Simulation summary

GaCaSiH [P3m1, #156] by DFT (LDA) -> volume 16 Å³ per atom [lab value: volume = 17.26 Å³/atom (diffraction)]
Al₃BN₂P₂ [P4̄m2, #115], +1.6% uniaxial strain along [001] by DFT-r2SCAN -> calculated smallest direct gap 0.685 eV
GaScN₂ [P3m1, #156] by DFT-PBEsol -> calculated band gap 2.2 eV
RhSe2 [P42/mnm] by DFT-r2SCAN -> density of states within about 0.2 eV of the Fermi level 1.218 states/eV per atom